DFT results

B3LYP run on francium iron fluoride FrFeF6 (space group R-3m) finished: maximum local spin moment = 2.542 μB
HSE06 run on wurtzite ZnO (space group P63mc) finished: calculated E_gap = 2.35 eV [measured: band gap 3.4 eV (wurtzite, 300 K)]
DD-r²SCANH run on YHSeS (space group Pm) finished: calculated E_gap = 3.58 eV
PET-OMat-S (machine-learned potential) run on BaPt4Ga (space group F-43m) (remark: doubtful: the cell is unstable against strain in DFT) finished: elastic stiffness c11 = 162.6 GPa, elastic stiffness c12 = 94.26 GPa, elastic stiffness c44 = -226.6 GPa
HSE06 run on MgRuGa (space group I4mm) finished: elastic Debye temperature θ_D = 405.7 K
rev-vdW-DF2 run on TiNbSe4 (space group P-3m1) finished: density of states within about 0.2 eV of the Fermi energy = 0.515 states/eV per atom, polycrystalline shear modulus in the Voigt-Reuss-Hill approximation = 27.06 GPa, VRH Young's modulus = 66.38 GPa, elastic stiffness c11 = 123.2 GPa, elastic stiffness c12 = 27.72 GPa, elastic stiffness c13 = 15.34 GPa
r2SCAN run on B19 RhMo finished: ΔE_f = -0.19 eV/atom
HISS run on indium gallium arsenide In3Ga4As7 (space group R3m) finished: calculated direct gap E_g,dir = 0.844 eV
MN12-SX run on 4H-Ag, biaxial ε_∥ = +1%, (0001) plane finished: calculated E_gap = 0.00 eV [measured: unstrained Ag (Fm-3m): band gap 0 eV (a metal, no gap)]
rev-vdW-DF2 run on Zr2SSeTe2 (space group P3m1) finished: lowest optical phonon frequency at Γ (imaginary shown as negative) = 24.98 cm-1
BLYP run on CaSr3Cl4Br4 (space group Cm) (remark: doubtful: it includes the strain energy of another functional's geometry) finished: alloy formation enthalpy from the P21/m parent compounds SrClBr and CaClBr = 3.675 meV/atom
PET-MAD-S 1.6+D3(BJ) (machine-learned potential) run on Ga3InTe2S2 (space group P3m1), strained +3.38% in shear between [1-100] and [11-20] finished: lowest optical phonon frequency at Γ (imaginary shown as negative) = 20.38 cm-1
HSE06 run on magnesium telluride MgTe (space group F-43m), uniaxial strain ε = -1% along [110] finished: calculated E_gap = 3.23 eV [measured: unstrained MgTe (F-43m): band gap 3.6 eV]
HSE06+BSE run on SrSc2TiO6 (space group P-3m1), on the lattice of SrSc2HfO6 finished: binding energy E_bind of the lowest momentum-direct exciton = 0.628 eV, optical gap (lowest bright exciton) = 2.727 eV, n_BSE(589 nm) = 2.393
PBEsol run on mercury tin sulfide HgSnS2 (space group R-3m) finished: density of states within about 0.2 eV of the Fermi energy = 0.185 states/eV per atom
PBEsol run on Au3Cu (space group Pm-3m), -4.5% uniaxial strain along [111] (remark: without LO-TO splitting) finished: highest-frequency Γ mode without LO–TO splitting = 181 cm-1